At the LDA level, hexagonal magnesium diboride shows a density of states within about 0.4 eV of the Fermi level of 0.225 states/eV per atom. At the LDA level, body-centered cubic columbium shows a density of states within about 0.4 eV of the Fermi level of 1.332 states/eV per atom, a Drude plasma energy (mean over directions) of 9.521 eV and a resistivity times mean free path, ρλ (mean over directions) of 3.813 10⁻¹⁶ Ω m². As measured, Nb (Im-3m) has a plasma energy of 7.91 eV (from infrared Drude fit, optical) and a product of resistivity and mean free path of 3.7 10⁻¹⁶ Ω m² (the empirical constant of Goodman and Kuhn). According to r²SCAN, NbW (space group No. 221) (superlattice with 1/1 periodicity) has a density of states within about 0.4 eV of the Fermi level of 0.632 states/eV per atom, a Drude plasma energy (mean over directions) of 8.208 eV and a resistivity times mean free path, ρλ (mean over directions) of 6.936 10⁻¹⁶ Ω m². According to r²SCAN, fcc aluminium has a density of states within about 0.4 eV of the Fermi level of 0.361 states/eV per atom, a Drude plasma energy (mean over directions) of 12.34 eV and a resistivity times mean free path, ρλ (mean over directions) of 5.358 10⁻¹⁶ Ω m². When Al (Fm-3m) is measured, the plasma energy is 12.5 eV (298 K, intraband Drude strength, optical) and the product of resistivity and mean free path is 7.6 10⁻¹⁶ Ω m² (single crystal, by Fuchs' model, residual resistivity against thickness). At the PBEsol level, Y$_{3}$Tl$_{2}$Zn (space group No. 164) shows a density of states within about 0.4 eV of the Fermi level of 0.679 states/eV per atom and an energy of mixing from YTl and YZn in the Pm-3m structure of 4.580 meV/atom. According to PBEsol, TiPtSi (space group No. 62) (with the lattice vectors of ZrPtSi) has a density of states within about 0.4 eV of the Fermi level of 0.539 states/eV per atom. At the PBE level, YZrB$_{4}$ (space group No. 47) shows a density of states within about 0.4 eV of the Fermi level of 0.215 states/eV per atom and an energy of mixing from YB2 and ZrB2 in the P6/mmm structure of 16.31 meV/atom. According to PBE, face-centered cubic platinum (remark: doubtful: the average over energy may be far from the value at the Fermi level itself, and can even change the other way) has a density of states within about 0.4 eV of the Fermi level of 1.525 states/eV per atom. At the PBEsol level, ScTiN$_{2}$ (space group No. 123) (superlattice with 1/1 periodicity) shows a density of states within about 0.4 eV of the Fermi level of 0.278 states/eV per atom, a Drude plasma energy (mean over directions) of 6.015 eV, a Drude plasma energy (in the basal plane) of 5.927 eV, a Drude plasma energy (along c) of 6.188 eV, a resistivity times mean free path, ρλ (mean over directions) of 9.730 10⁻¹⁶ Ω m² and a resistivity times mean free path, ρλ (in the basal plane) of 9.883 10⁻¹⁶ Ω m². At the PBEsol level, Au$_{4}$BiPb (space group No. 216) shows a density of states within about 0.4 eV of the Fermi level of 0.321 states/eV per atom, a shear modulus (Hill average) of 23.28 GPa, a Young's modulus (Hill average) of 65.41 GPa, a highest zone-centre vibration of the computed cell of 186.5 cm⁻¹, an energy of mixing from Au2Pb and Au2Bi in the Fd-3m structure of -3.848 meV/atom and a Poisson's ratio (Hill average) of 0.405. At the LDA level, 9R Li (space group R-3m) shows a density of states within about 0.4 eV of the Fermi level of 0.478 states/eV per atom. At the r²SCAN level, ordered Hf$_{0.5}$Zr$_{0.5}$C (space group No. 123) (superlattice with 1/1 periodicity) shows a density of states within about 0.4 eV of the Fermi level of 0.134 states/eV per atom, a Drude plasma energy (mean over directions) of 3.289 eV, a Drude plasma energy (in the basal plane) of 3.253 eV, a Drude plasma energy (along c) of 3.360 eV, a resistivity times mean free path, ρλ (mean over directions) of 31.75 10⁻¹⁶ Ω m² and a resistivity times mean free path, ρλ (in the basal plane) of 33.05 10⁻¹⁶ Ω m². According to r²SCAN, CrW (space group No. 221) has a density of states within about 0.4 eV of the Fermi level of 0.475 states/eV per atom. According to r²SCAN, osbornite (titanium(III) nitride) has a density of states within about 0.4 eV of the Fermi level of 0.407 states/eV per atom, a Drude plasma energy (mean over directions) of 7.869 eV and a resistivity times mean free path, ρλ (mean over directions) of 5.987 10⁻¹⁶ Ω m². Experiment gives it a plasma energy of 7 eV. At the r²SCAN level, pyrite-type gold diantimonide (under an applied pressure of 8 GPa) shows a density of states within about 0.4 eV of the Fermi level of 0.364 states/eV per atom. At the RPBE level, ordered Ba$_{0.5}$Sr$_{0.5}$Pd$_{2}$As$_{2}$ (space group No. 65) shows a density of states within about 0.4 eV of the Fermi level of 0.431 states/eV per atom. At the LDA level, Ti$_{4}$CN$_{3}$ (space group No. 221) shows a density of states within about 0.4 eV of the Fermi level of 0.343 states/eV per atom and an energy of mixing from TiC and TiN in the Fm-3m structure of -27.50 meV/atom. According to PBEsol, ordered Hf$_{0.25}$Zr$_{0.75}$C (space group No. 221) has a density of states within about 0.4 eV of the Fermi level of 0.155 states/eV per atom, a shear modulus (Hill average) of 175.9 GPa, a Young's modulus (Hill average) of 424.6 GPa, a highest zone-centre vibration of the computed cell of 554.2 cm⁻¹, an energy of mixing from ZrC and HfC in the Fm-3m structure of 3.411 meV/atom and a Poisson's ratio (Hill average) of 0.207. According to PBE+D4, CaGa$_{4}$ (space group No. 69) has a density of states within about 0.4 eV of the Fermi level of 0.222 states/eV per atom. At the LDA level, CaCd (space group No. 166) shows a density of states within about 0.4 eV of the Fermi level of 0.628 states/eV per atom. At the PBE level, LiCu$_{3}$ (space group No. 221) shows a density of states within about 0.4 eV of the Fermi level of 0.279 states/eV per atom. According to r²SCAN, Ru$_{2}$TiAl (space group No. 123) has a density of states within about 0.4 eV of the Fermi level of 0.550 states/eV per atom and an energy of mixing from RuAl and RuTi in the Pm-3m structure of -50.21 meV/atom. According to PBEsol, ZnTe (zinc telluride) (space group No. 194) has a density of states within about 0.4 eV of the Fermi level of 0.319 states/eV per atom, a shear modulus (Hill average) of 12.56 GPa, a Young's modulus (Hill average) of 35.36 GPa, a highest zone-centre vibration of the computed cell of 147.0 cm⁻¹, an energy relative to the wurtzite structure of 253.0 meV/atom and a Poisson's ratio (Hill average) of 0.408. Experimentally, ZnTe (F-43m) has a shear modulus of 23 GPa (polycrystal, 298 K), a Young's modulus of 61 GPa (literature aggregate value) and a Poisson's ratio of 0.3. At the PBE level, cubic niobium(IV) carbide (remark: doubtful) shows a density of states within about 0.4 eV of the Fermi level of 0.359 states/eV per atom. At the PBEsol level, AlB2-type tantalum diboride shows a density of states within about 0.4 eV of the Fermi level of 0.320 states/eV per atom, a shear modulus (Hill average) of 213.2 GPa, a Young's modulus (Hill average) of 523.3 GPa, an elastic constant C11 of 628.5 GPa, an elastic constant C12 of 147.4 GPa and an elastic constant C13 of 212.3 GPa. Measurements on it find a shear modulus of 228 GPa (powder) and a Young's modulus of 550 GPa. According to PBEsol, BaSr$_{2}$Hg$_{3}$ (space group No. 164) has a density of states within about 0.4 eV of the Fermi level of 0.677 states/eV per atom, a shear modulus (Hill average) of 16.61 GPa, a Young's modulus (Hill average) of 42.35 GPa, a highest zone-centre vibration of the computed cell of 103.8 cm⁻¹, an energy of mixing from SrHg and BaHg in the Pm-3m structure of 5.970 meV/atom and a Poisson's ratio (Hill average) of 0.275. According to r²SCAN+rVV10, Zr$_{2}$Ir (space group No. 140) has a density of states within about 0.4 eV of the Fermi level of 0.979 states/eV per atom. At the r²SCAN level, LiCa (space group No. 123) shows a density of states within about 0.4 eV of the Fermi level of 0.852 states/eV per atom. At the PBE level, In2AsN (space group P-4m2) (remark: doubtful) shows a density of states within about 0.4 eV of the Fermi level of 0.166 states/eV per atom. At the r²SCAN level, YCu (space group Pm-3m) shows a density of states within about 0.4 eV of the Fermi level of 0.605 states/eV per atom. According to LDA, rock-salt ScSb (space group Fm-3m) has a density of states within about 0.4 eV of the Fermi level of 0.217 states/eV per atom. At the AM05 level, Fe$_{3}$Ag (space group No. 221) shows a density of states within about 0.4 eV of the Fermi level of 0.975 states/eV per atom, a spin polarisation near the Fermi level of -55.14 % and a largest spin moment on one atom of 2.558 μB.